Calculated properties

Within DFT-r2SCAN, intermetallic MgRhZn [Imma] is found to have an energy of formation of -0.44 eV/atom.
Within MS0, intermetallic Nb3IrPd2 [P4/mmm] is found to have an energy of formation of -0.47 eV/atom.
Within SevenNet-l3i5 (machine-learned potential), intermetallic Zr6AgGa [Pm-3] is found to have an energy of formation of -0.16 eV/atom.
Within PBEsol+D3(BJ), MgCdZn2TeS3 [Cm] (remark: doubtful: it includes the strain energy of another functional's geometry) is found to have an energy of formation of -0.79 eV/atom.
Within DFT-PBEsol, cesium strontium thallium chloride (CsSrTlCl6) [P312] is found to have an energy of formation of -1.65 eV/atom.
defect stannite Ga2Se4Zn was studied in DFT (LDA) (remark: doubtful: it includes the strain energy of another functional's geometry), where its energy of formation equals -0.60 eV/atom.
Within r²SCAN+rVV10, MgPbSeS [P1] is found to have an energy of formation of -1.08 eV/atom.
CScSeY [P63mc] was studied in PET-MAD-S 1.6 (machine-learned potential), where its energy of formation equals -1.40 eV/atom.
hexagonal AlPdY [P-62m] was studied in DFT-PBEsol, where its energy of formation equals -0.89 eV/atom.
Within MACE-MPA-0 (machine-learned potential), hafnium chromium carbide (HfCrC) [P3m1] is found to have an energy of formation of -0.28 eV/atom.
AsGePSn [R3m] was studied in DFT-PBEsol, where its energy of formation equals 0.12 eV/atom.
Within DFT-r2SCAN, intermetallic Ta2V3Nb [R-3m] is found to have an energy of formation of -0.05 eV/atom.
K2GaCoO4 [Pm] was studied in DFT-r2SCAN, where its energy of formation equals -1.60 eV/atom.
C2MoN4Zr5 [P-6m2] was studied in DFT-HSE06 (remark: doubtful: it includes the strain energy of another functional's geometry), where its energy of formation equals -1.15 eV/atom.
intermetallic CaYRh4 [F-43m] was studied in DFT-PBEsol, where its energy of formation equals -0.56 eV/atom.
intermetallic Cu3Pt [Pmm2] was studied in DFT (LDA) (remark: doubtful: it includes the strain energy of another functional's geometry), where its energy of formation equals -0.07 eV/atom. Experiment gives Cu3Pt (Pm-3m) a formation enthalpy of -43.19 kJ/mol (powder, direct synthesis calorimetry).
Within MACE-MPA-0 (machine-learned potential), yttrium silver germanide (Y2AgGe) [Amm2] is found to have an energy of formation of -0.60 eV/atom.
Within PET-MAD-S 1.6 (machine-learned potential), lead germanide (Pb3Ge5) [R3m] is found to have an energy of formation of 0.18 eV/atom.
Ba2CdO6Se [Fm-3m] was studied in DFT-r2SCAN, where its energy of formation equals -1.95 eV/atom.
CoPtCu [P4/nmm] was studied in DFT-HSE06, where its energy of formation equals -0.21 eV/atom.
Within DFT (LDA), LiTiNO [P-6m2] is found to have an energy of formation of -2.19 eV/atom.
tungsten cobalt phosphide (WCoP) [P-62m] was studied in TPSS (remark: doubtful: it includes the strain energy of another functional's geometry), where its energy of formation equals -0.46 eV/atom.
Y4SiSeS2 [P2/m] was studied in PET-OMat-S (machine-learned potential), where its energy of formation equals -1.71 eV/atom.
zirconium rhodium gallium germanide (Zr3RhGa3Ge2) [P-62m] was studied in DFT-r2SCAN, where its energy of formation equals -0.69 eV/atom.